formula  symmetry  case  observed  method  remark  result
NbTaC2  P-6  at 2.5 GPa  -  AM05  -  density of states within about 0.4 eV of the Fermi level 0.540 states/eV per atom
HFeSe2  Cmcm  -  -  AM05  -  density of states within about 0.2 eV of the Fermi level 0.728 states/eV per atom; spin polarisation near the Fermi level -22.90 %; largest spin moment on one atom 0.583 μB
NbFePb2O6  P4/mmm  -0.8% uniaxial strain along [001]  unstrained PbNb0.5Fe0.5O3 (alloy, rhombohedral perovskite, R3m): density 8.47 g/cm³ (ceramic, 298 K, X-ray density, X-ray diffraction)  DFT-PBEsol  -  lattice constant a 3.959 Å; lattice constant c 7.856 Å; density 8.886 g/cm³; mean distance to the nearest neighbour 2.101 Å; shortest distance from O to its first shell of neighbours 1.961 Å; longest distance from O to its first shell of neighbours 1.980 Å
SnGe3Se8  P-4  -  -  DFT-PBEsol  -  mean electron effective mass 0.35 m_e
Ir3LaSi2  P6/mmm  -  -  DFT-PBEsol  without LO-TO splitting  highest zone-center phonon frequency 434 cm-1
CoRu4  R-3m  +2.4% biaxial strain in the (0001) plane  -  DFT-PBEsol  -  density of states within about 0.2 eV of the Fermi level 1.360 states/eV per atom; spin polarisation near the Fermi level -8.46 %; largest spin moment on one atom 1.520 μB
NaCrO2  C2/m  -  -  DFT-HSE06  -  largest spin moment on one atom 2.874 μB
W4Se5Te3  P3m1  -  -  r2SCAN+rVV10  doubtful: the gap is so narrow that the bands may be crossed or inverted  calculated band gap 0.14 eV
PtGa2  P4/mmm  -  PtGa2 (Fm-3m): volume 17.21 Å³/atom (diffraction)  DFT-PBE  -  volume 17.6 Å³/atom
NaKH2S2  Pm  -1% biaxial strain in the (001) plane  -  GW (G0W0 from LDA)  -  calculated band gap 4.94 eV
FeBa3Cs6Sb4  P63/mmc  -  -  DFT-PBE  -  volume 44.8 Å³/atom
Zr4WC5  R-3m  +1% biaxial strain in the (0001) plane  -  DFT-r2SCAN  -  density of states within about 0.2 eV of the Fermi level 0.214 states/eV per atom; energy relative to the unstrained cell 3.884 meV/atom; mean in-plane stress, positive in tension 5.047 GPa
GdN  Fm-3m  -  a = 4.97 Å (fcc), density 9.1 g/cm³ (NaCl type)  DFT-PBEsol  -  lattice constant a 4.924 Å; density 9.525 g/cm³; mean distance to the nearest neighbour 2.462 Å
Li4TaBiNb2O12  R3  -1.5% uniaxial strain along [0001]  -  optB88-vdW  doubtful  hole mass (harmonic mean over directions) 3.160 m_e
Bi3SbSe6  -  freestanding sheet, +1% uniaxial strain in its plane, at right angles to a shortest lattice vector  -  DFT-PBE  -  electron affinity 4.80 eV
Mo5W2  C2/m  at 5 GPa  -  DFT-r2SCAN  -  density of states within about 0.2 eV of the Fermi level 0.522 states/eV per atom